First-principles data

* GeSi3 in P3m1, -1.6% uniaxial strain along [0001]: GFN1-xTB (tight binding) computed smallest direct gap 0.662 eV
* ZnCl<sub>2</sub>, isolated sheet: revPBE+D3(BJ) (remark: without LO-TO splitting) highest zone-center phonon frequency 278 cm⁻¹
* 1T-PtSe<sub>2</sub> in #164, (0001) plane strained biaxially by +1.2%: r²SCAN+rVV10 (remark: doubtful: it relaxed to a cell whose proportions differ from the given one's by over 8%) density of states within about 0.2 eV of the Fermi level 0.152 states/eV per atom, energy relative to the unstrained cell 3.030 meV/atom, mean in-plane stress, positive in tension 1.847 GPa
* NdAuPb in #164: WC (remark: doubtful: it includes the strain energy of another functional's geometry) energy relative to the P63mc structure 89.68 meV/atom
* BaSrZr2O6 in Pmm2, -1.5% uniaxial strain along [010], other dimensions held: PBEsol energy relative to the unstrained cell 3.509 meV/atom, uniaxial stress, positive in tension -4.864 GPa
* Cd<sub>2</sub>NF in #164: PBE density of states within about 0.2 eV of the Fermi level 0.200 states/eV per atom, mean Fermi velocity 2.030 10⁵ m/s
* zinc-blende AlP in F-43m: rSCAN volume 20.5 Å³ per atom
* alpha-cristobalite SiO<sub>2</sub>, (100) plane strained biaxially by +2%: HSE06@PBE computed smallest direct gap 7.340 eV [measured: unstrained SiO2 (P42/mnm): optical gap = 8.75 eV (single crystal, 290 K, optical absorption threshold)]
* ZrMoS3Te in P3m1: rev-vdW-DF2 volume 21.6 Å³ per atom
* CrPbO<sub>4</sub> in #65, (001) plane strained biaxially by -1%: LDA net magnetic moment 0.33 μB per atom
* VC in #225, keeping the TiC lattice: PBEsol (remark: without LO-TO splitting) highest zone-center phonon frequency 431 cm⁻¹
* ordered AlP<sub>0.4</sub>As<sub>0.4</sub>Sb<sub>0.2</sub> in #160: PBE volume 23.6 Å³ per atom
* LiFeP<sub>2</sub>O<sub>7</sub> in #4: PBE (remark: not the ground state) shortest distance from P to its first shell of neighbours 1.521 Å, longest distance from P to its first shell of neighbours 1.626 Å
* NiP<sub>2</sub> in #58: PBE density 4.791 g/cm³, mean distance to the nearest neighbour 2.219 Å, lattice constant a 4.382 Å, lattice constant b 5.483 Å, lattice constant c 3.480 Å, mean distance from the P site to its 4 nearest neighbours 2.254 Å [measured: NiP2 (C2/c): density = 4.62 g/cm³]
* GeSi<sub>2</sub>C<sub>3</sub> in #156: HSE06+D3(BJ) computed smallest direct gap 4.091 eV
* HfGeSi<sub>2</sub>O<sub>8</sub> in #21: r2SCAN volume 10.3 Å³ per atom
* ordered La<sub>2</sub>Hf<sub>0.5</sub>Ti<sub>1.5</sub>O<sub>7</sub> in #166, under biaxial strain of -3.6% in the (0001) plane, other dimensions fixed: PET-MAD-S 1.6+D3(BJ) (machine-learned potential) energy relative to the unstrained cell 49.60 meV/atom, mean in-plane stress, positive in tension -18.48 GPa
* ordered Hf<sub>0.2</sub>Ti<sub>0.8</sub>Se<sub>2</sub> in #164, (0001) plane strained biaxially by +2.4%: optB88-vdW computed band gap 0.00 eV
* PbZnSSe in P4/mmm, at 6 GPa: r2SCAN lattice constant a 3.889 Å, lattice constant c 5.639 Å, density 7.470 g/cm³, mean distance to the nearest neighbour 2.750 Å, shortest distance from Zn to its first shell of neighbours 2.750 Å, longest distance from Zn to its first shell of neighbours 2.819 Å
* InGe<sub>2</sub>SbS<sub>5</sub>, isolated sheet: PBE (remark: doubtful) ionization potential 6.25 eV
* layered LiNbO<sub>2</sub>, (0001) plane strained biaxially by -1%: RPBE computed band gap 1.73 eV
* HgSbTe<sub>2</sub> in #187: PBE volume 38.2 Å³ per atom
* La<sub>2</sub>FeTiS<sub>6</sub> in #225: PW91 (remark: doubtful) density of states within about 0.2 eV of the Fermi level 0.244 states/eV per atom
* CoCd<sub>3</sub>O<sub>4</sub> in #6: LDA largest spin moment on one atom 2.487 μB